First-principles data

Crystal & Space group & Case & Theory & Remark & Mean atomic volume [Å³/atom] & expt. \\
\hline
ZrSiO4 & F-43m & at 1.5 GPa & PET-OMat-S (machine-learned potential) & - & 23.4 & ZrSiO4 (I41/amd) at ambient pressure: volume = 10.99 Å³/atom (diffraction) \\
Co$_{9}$NbTaTi & #38 & -3% uniaxial strain parallel to [001] & DFT (PBE) & - & 11.7 & - \\
AgSe & #15 & - & PET-OMAD-S (machine-learned potential) & doubtful: it relaxed to a cell whose proportions differ from the given one's by over 8% & 19.5 & - \\
ordered Hf$_{0.5}$Ti$_{0.5}$NbN$_{2}$ & #10 & - & LAK & - & 10.9 & - \\
ordered Hg$_{0.5}$Zn$_{0.5}$S$_{0.5}$Se$_{0.5}$ & #160 & -1% uniaxial strain parallel to [0001] & CHGNet 0.3.0 (machine-learned potential) & - & 25.3 & - \\
Cd$_{2}$HgS$_{2}$Se & #156 & - & DFT-LDA & - & 25.5 & - \\
AlCuNi$_{4}$Se$_{8}$ & #216 & - & PET-OMat-S (machine-learned potential) & - & 19.1 & - \\
cadmium silicon diphosphide (CdSiP$_{2}$) & #160 & - & rev-vdW-DF2 & - & 22.1 & - \\
LiICl2 & R-3m & - & MACE-MPA-0 (machine-learned potential) & - & 33.2 & - \\
Co$_{3}$Mn & #123 & - & MEAM (force field) & - & 11.2 & - \\
BaSrHf2O6 & Amm2 & +2% biaxial strain in the (001) plane & DFT-LDA & - & 14.0 & - \\
ordered In$_{0.5}$Al$_{0.5}$P$_{0.5}$Sb$_{0.5}$ & #160 & - & DFT (PBE) & - & 28.2 & - \\
silicon(IV) oxide (SiO$_{2}$) & #181 & +1.5% uniaxial strain parallel to [1$\bar{1}$00] & DFT (PBE) & - & 14.1 & unstrained SiO2 (P6222): volume = 13.23 Å³/atom (diffraction) \\
ordered Sc$_{0.6}$In$_{0.2}$Al$_{0.2}$N & #160 & - & DFT (PBEsol) & - & 10.9 & - \\
Hf$_{3}$O$_{8}$Sn & #121 & - & SevenNet-l3i5 (machine-learned potential) & - & 11.5 & - \\
alpha-zirconium & - & under 4 GPa pressure & PET-OMAD-S (machine-learned potential) & - & 21.5 & Zr (P63/mmc) at ambient pressure: volume = 23.28 Å³/atom (diffraction) \\